formula; space group; system; observed; functional; result
W₃MoSe₈; P6̄m2, no. 187; -; -; GFN1-xTB (tight binding); "elastic constant C33 76.30 GPa; elastic constant C44 13.66 GPa"
Pt₄Pd; R3̄m, no. 166; -; -; DFT (PBE); "elastic constant C33 320.2 GPa; elastic constant C44 42.49 GPa"
WMo₃; P4/mmm, no. 123; -; -; DFT (PBE); "elastic constant C33 487.2 GPa; elastic constant C44 112.8 GPa; Poisson's ratio (Hill average) 0.297; longitudinal speed of sound in a polycrystal 6.016 km/s; transverse speed of sound in a polycrystal 3.231 km/s; elastic Debye temperature 427.9 K"
CsTlPtCl₃Br₃; R3m, no. 160; -; -; DFT-LDA; "elastic constant C33 43.82 GPa; elastic constant C44 10.22 GPa"
wurtzite indium monophosphide; P6₃mc, no. 186; -; "InP (F-43m): Poisson's ratio = 0.36, microindentation hardness = 4.1 GPa; InP (zincblende, F-43m): longitudinal speed of sound = 5.13 km/s (300 K), transverse speed of sound = 3.1 km/s (300 K)"; DFT (PBE); "elastic constant C33 119.1 GPa; elastic constant C44 25.80 GPa; Poisson's ratio (Hill average) 0.279; Vickers hardness (empirical estimate) 4.654 GPa; longitudinal speed of sound in a polycrystal 4.686 km/s; transverse speed of sound in a polycrystal 2.595 km/s"
SiGe; P3m1, no. 156; -; -; DFT (PBE); "elastic constant C33 171.1 GPa; elastic constant C44 46.20 GPa; Poisson's ratio (Hill average) 0.206; Vickers hardness (empirical estimate) 8.275 GPa; longitudinal speed of sound in a polycrystal 6.250 km/s; transverse speed of sound in a polycrystal 3.803 km/s"
SrSnZr₂O₆; P4/mmm, no. 123; -; -; DFT (PBE); "elastic constant C33 303.7 GPa; elastic constant C44 61.25 GPa; Poisson's ratio (Hill average) 0.283; longitudinal speed of sound in a polycrystal 6.850 km/s; transverse speed of sound in a polycrystal 3.769 km/s; elastic Debye temperature 512.4 K"
AlGaP₂; P3m1, no. 156; -; -; r2SCAN+rVV10; "elastic constant C33 196.1 GPa; elastic constant C44 42.60 GPa"
YSc₂GaN₄; I4/mmm, no. 139; at the lattice parameters of YSc₂InN₄; -; DFT (PBEsol); "elastic constant C33 208.6 GPa; elastic constant C44 121.6 GPa; Poisson's ratio (Hill average) 0.226; longitudinal speed of sound in a polycrystal 7.440 km/s; transverse speed of sound in a polycrystal 4.426 km/s; elastic Debye temperature 630.7 K"
Zn₃SSeTe; P3m1, no. 156; -; -; DFT (PBEsol); "elastic constant C33 118.6 GPa; elastic constant C44 23.32 GPa; Poisson's ratio (Hill average) 0.304; longitudinal speed of sound in a polycrystal 4.352 km/s; transverse speed of sound in a polycrystal 2.310 km/s; elastic Debye temperature 270.1 K"
WMoTe₄; P6̄m2, no. 187; -; -; rev-vdW-DF2; "elastic constant C33 46.85 GPa; elastic constant C44 20.87 GPa"
CdZn₅SeTe₅; P3m1, no. 156; -; -; DFT (PBEsol); "elastic constant C33 99.25 GPa; elastic constant C44 17.62 GPa"
YScInN₃; P3m1, no. 156; -; -; r2SCAN+D3(BJ); "elastic constant C33 364.8 GPa; elastic constant C44 98.66 GPa; Poisson's ratio (Hill average) 0.251; longitudinal speed of sound in a polycrystal 7.369 km/s; transverse speed of sound in a polycrystal 4.251 km/s; elastic Debye temperature 602.0 K"
Cd₆SSe₅; R3, no. 146; -; -; DFT (PBEsol); "elastic constant C33 83.94 GPa; elastic constant C44 13.20 GPa; Poisson's ratio (Hill average) 0.369; longitudinal speed of sound in a polycrystal 3.644 km/s; transverse speed of sound in a polycrystal 1.662 km/s; elastic Debye temperature 184.7 K"
epsilon-indium(II) selenide; -; -; -; PBEsol+D3(BJ); "elastic constant C33 64.95 GPa; elastic constant C44 17.07 GPa"
Co₆ZnGeC₂; P4/mmm, no. 123; -; -; DFT-LDA; "elastic constant C33 480.9 GPa; elastic constant C44 76.04 GPa"
MoSeTe; P3̄m1, no. 164; -; -; rVV10; "elastic constant C33 52.27 GPa; elastic constant C44 13.96 GPa; Poisson's ratio (Hill average) 0.240"
Al₂PAs; P4̄m2, no. 115; at the lattice parameters of Ga₂PAs; -; DFT (PBE); "elastic constant C33 113.0 GPa; elastic constant C44 55.43 GPa; Poisson's ratio (Hill average) 0.254; longitudinal speed of sound in a polycrystal 6.635 km/s; transverse speed of sound in a polycrystal 3.810 km/s; elastic Debye temperature 448.1 K"
Li₂SiWO₆; P4/m, no. 83; -; -; DFT (PBEsol); "elastic constant C33 487.7 GPa; elastic constant C44 114.3 GPa"
Al2SeS; P-3m1; -; -; PBE+D3(BJ); "elastic constant C33 37.55 GPa; elastic constant C44 8.85 GPa; Poisson's ratio (Hill average) 0.250"
hexagonal tungsten monocarbide; -; at the lattice parameters of WN; "unstrained WC (P-6m2): C33 = 972 GPa (single crystal, ultrasonic pulse-echo), C44 = 328 GPa (single crystal), longitudinal speed of sound = 7060 m/s, or 7.06 km/s (ceramic, hot-pressed armor-grade), transverse speed of sound = 3980 m/s, Debye temperature = 493 K (calorimetric); unstrained WC (hexagonal, P-6m2): Poisson's ratio = 0.22"; DFT (PBEsol); "elastic constant C33 975.1 GPa; elastic constant C44 338.6 GPa; Poisson's ratio (Hill average) 0.214; longitudinal speed of sound in a polycrystal 7.342 km/s; transverse speed of sound in a polycrystal 4.430 km/s; elastic Debye temperature 674.5 K"
Cd₅HgS₅Se; P31m, no. 157; -; -; DFT (r2SCAN); "elastic constant C33 91.32 GPa; elastic constant C44 13.88 GPa; Poisson's ratio (Hill average) 0.373; longitudinal speed of sound in a polycrystal 3.876 km/s; transverse speed of sound in a polycrystal 1.743 km/s; elastic Debye temperature 197.4 K"
wurtzite aluminium antimonide; -; -; -; TPSS; "elastic constant C33 108.6 GPa; elastic constant C44 23.68 GPa"
KC; I4₁/acd, no. 142; -; -; DFT-LDA; "elastic constant C33 46.08 GPa; elastic constant C44 8.82 GPa; Poisson's ratio (Hill average) 0.332; longitudinal speed of sound in a polycrystal 4.836 km/s; transverse speed of sound in a polycrystal 2.423 km/s; elastic Debye temperature 280.0 K"
SnCdS₂; P4/mmm, no. 123; -; -; DFT-LDA; "elastic constant C33 168.7 GPa; elastic constant C44 22.83 GPa"
ilmenite-type magnesium metastannate; R3̄, no. 148; -; -; r2SCAN+D3(BJ); "elastic constant C33 251.1 GPa; elastic constant C44 79.72 GPa; Poisson's ratio (Hill average) 0.275; longitudinal speed of sound in a polycrystal 7.022 km/s; transverse speed of sound in a polycrystal 3.910 km/s; elastic Debye temperature 579.8 K"
tripotassium phosphide (K₃P); P6₃/mmc, no. 194; -; -; DFT (PBEsol); "elastic constant C33 35.15 GPa; elastic constant C44 5.47 GPa; Poisson's ratio (Hill average) 0.302; longitudinal speed of sound in a polycrystal 3.715 km/s; transverse speed of sound in a polycrystal 1.978 km/s; elastic Debye temperature 202.6 K"
4H-stannic sulfide; -; -; -; PBE+D3(BJ); "elastic constant C33 30.18 GPa; elastic constant C44 11.21 GPa"
Cu₃In₂ScO₆; P3̄m1, no. 164; -; -; DFT (PBEsol); "elastic constant C33 358.0 GPa; elastic constant C44 18.06 GPa; Poisson's ratio (Hill average) 0.369; longitudinal speed of sound in a polycrystal 5.736 km/s; transverse speed of sound in a polycrystal 2.613 km/s; elastic Debye temperature 369.9 K"
NbSeTe; P6̄m2, no. 187; -; -; vdW-DF2; "elastic constant C33 33.39 GPa; elastic constant C44 5.88 GPa"
GeSi3; P-4m2; -; -; DFT (PBEsol); "elastic constant C33 145.8 GPa; elastic constant C44 71.59 GPa; Poisson's ratio (Hill average) 0.224; Vickers hardness (empirical estimate) 8.957 GPa; longitudinal speed of sound in a polycrystal 7.266 km/s; transverse speed of sound in a polycrystal 4.336 km/s"
HfMoN₂; P3̄m1, no. 164; -; -; DFT-LDA; "elastic constant C33 781.8 GPa; elastic constant C44 260.8 GPa; Poisson's ratio (Hill average) 0.233; longitudinal speed of sound in a polycrystal 7.173 km/s; transverse speed of sound in a polycrystal 4.232 km/s; elastic Debye temperature 637.5 K"